First-principles data

compound, space group, case, theory, remark, result, experimental value
hexagonal AgCo, P-6m2, -, PBE+D2, -, mean atomic volume 14.1 Å^3/atom, -
A-La2O3, -, -, GW (G₀W₀@PBEsol), -, calculated electronic band gap 5.41 eV, band gap 5.7 eV
orthorhombic CuNiCo, Imm2, -, PET-OMat-S (machine-learned potential), -, formation enthalpy 0.09 eV/atom, -
Ge2P2Te, -, nanosheet, PBE+D3, doubtful: it includes the strain energy of another functional's geometry, formation enthalpy 0.15 eV/atom, -
1T-NiTe2, P-3m1, -, AM05, -, mean atomic volume 22.3 Å^3/atom, volume 22.94 Å³/atom (diffraction)
TaSe2, -, "nanosheet, bilayer, 180° twist, Se on top of Se", PBE, -, electronic DOS in a window of about ±0.2 eV centered on the Fermi energy 0.797 states/eV per atom, -
HfZrCN, P3m1, 1 + 1 superlattice, MACE-MPA-0 (machine-learned potential), -, Voigt–Reuss–Hill shear modulus 134.1 GPa; Young's modulus (Voigt–Reuss–Hill average) 339.4 GPa; maximum zone-centre phonon frequency ω_max of the modelled cell 627.9 cm⁻¹; Hill-averaged Poisson ratio 0.265; longitudinal acoustic velocity (polycrystalline average) 6.524 km s⁻¹; aggregate shear-wave velocity VS 3.687 km s⁻¹, -
trigonal Cr2ZrHfC2N2, P3m1, 1/1 SL, PW91, not the ground state, electronic DOS in a window of about ±0.4 eV centered on the Fermi energy 0.682 states/eV per atom; spin polarization near EF 48.33 %; highest spin magnetic moment among all atomic sites 1.633 μ_B, -
Zn2TeSe, P3m1, -, PBE+D3, -, formation enthalpy -0.55 eV/atom, -
tetragonal BaNi2As2, I4/mmm, -, r2SCAN, -, electronic DOS in a window of about ±0.4 eV centered on the Fermi energy 0.712 states/eV per atom, -
GaS, -, "nanosheet, parallel-stacked bilayer, S on top of Ga", PBE+D3(BJ), -, interlayer binding energy Eb of the two sheets 0.288 J/m2, -
BN, -, "nanosheet, bilayer, one layer rotated by 180°, N directly above B", rev-vdW-DF2, -, interlayer binding energy Eb of the two sheets 0.321 J/m2, -
monoclinic Cd4TeSSe2, Cm, 1/1 SL, PET-OMat-S (machine-learned potential), -, mean atomic volume 24.6 Å^3/atom, -
GeBi2SeTe3, -, "sheet, two layers, parallel, Se over Bi", PBEsol, doubtful, workfunction 3.93 eV, -
InBiSeTe2, -, "nanosheet, bilayer, one layer rotated by 180°, Te directly above In", PBEsol+D3, -, calculated direct band gap 0.506 eV, -
BiSbSeTe2, -, "nanosheet, bilayer, one layer rotated by 180°, Te directly above Sb", PBE+D3, doubtful, conduction band minimum below the vacuum level 4.41 eV, -
WSe2, -, "nanosheet, bilayer, 0° twist, Se at the hollow site", r2SCAN, doubtful, ionization potential 5.19 eV, -
TiZrBr2, -, "nanosheet, bilayer, 0° twist, Br atop Br", LDA, -, electronic DOS in a window of about ±0.2 eV centered on the Fermi energy 0.604 states/eV per atom; interlayer binding energy Eb of the two sheets 0.109 J/m2, -
HfMoCN, P3m1, 3 + 3 superlattice, PET-OMAD-S (machine-learned potential), -, mean atomic volume 11.1 Å^3/atom, -
PtS2, -, sheet, PBE, -, conduction band minimum below the vacuum level 4.56 eV, -
monoclinic ZrBr2Cl2, P2, 2/2 SL, PBE+D3(BJ), doubtful, directional harmonic mean hole mass ⟨1/mh*⟩⁻¹ 2.219 m_0, -
rhombohedral Ti2BiLiO6, R3, -, PBEsol, -, mean atomic volume 11.3 Å^3/atom, -
CdZnO2, P-4m2, -, PBEsol, -, mean atomic volume 13.8 Å^3/atom, -
CaBrCl, P21212, 2 + 2 superlattice, PBEsol, -, effective mass of electrons 0.86 m_0, -
HfSSe, -, "nanosheet, parallel-stacked bilayer, S on top of Se", PBE0@PBE, doubtful, ionization potential 6.56 eV, -
3C-GaP, -, -, r2SCAN, -, a 5.451 Å; mass per unit volume 4.129 g/cm3; average nearest-neighbour interatomic distance 2.361 Å; mean P–neighbor distance (4 nearest neighbors) 2.361 Å, "a = 5.451 Å (zincblende, 298 K), density 4.138 g/cm³ (zinc blende)"
orthorhombic Fe4RuPd, Cmmm, 1/1 SL, PW91, -, magnetic moment 1.87 μB per atom, -
tetragonal Ni3Co3Ru2, P-4m2, -, PBEsol, doubtful: it includes the strain energy of another functional's geometry, formation enthalpy 0.18 eV/atom, -
Bi2Se2Te, -, "nanosheet, bilayer, 0° twist, Se atop Se", vdW-DF-cx, -, interlayer binding energy Eb of the two sheets 0.211 J/m2, -
ZrAsBr, -, "nanosheet, bilayer, 0° twist, As atop As", LDA, doubtful, ionization potential 4.83 eV, -
trigonal PtPdTe2Se2, P3m1, 2/2 SL, SevenNet-l3i5 (machine-learned potential), doubtful: it relaxed to a cell whose proportions differ from the given one's by over 8%, formation enthalpy -0.35 eV/atom, -
rhombohedral Pb2CGe, R3m, -, WC, -, electronic DOS in a window of about ±0.4 eV centered on the Fermi energy 0.277 states/eV per atom, -